First-principles data

Crystal; Symmetry; Method; Volume [Å³/atom]; experimental value
CaFe2S4; P21/c; r2SCAN; 23; -
Sc2Ni2Si; Fdd2; r2SCAN; 15; -
Na2InBi; Fm-3m; r2SCAN; 27; -
Ba5PbP2; C2/c; r2SCAN+rVV10; 39; -
LiAl3Sb2Te2; F-43m; r2SCAN; 29; -
Ir2Al3Si; Cm; r2SCAN; 15; -
Li9Mg7N8; F-43m; r2SCAN; 10; -
Sc6Rh16Si7; Fm-3m; r2SCAN; 15; -
Rb3Au3Sb2; R-3m; r2SCAN; 34; volume = 32.49 Å³/atom (diffraction)
CuGaF6; R-3; r2SCAN; 11; -
Sr2CrSbO6; R-3; r2SCAN; 12; -
ZrPb8S; P3m1; r2SCAN; 29; -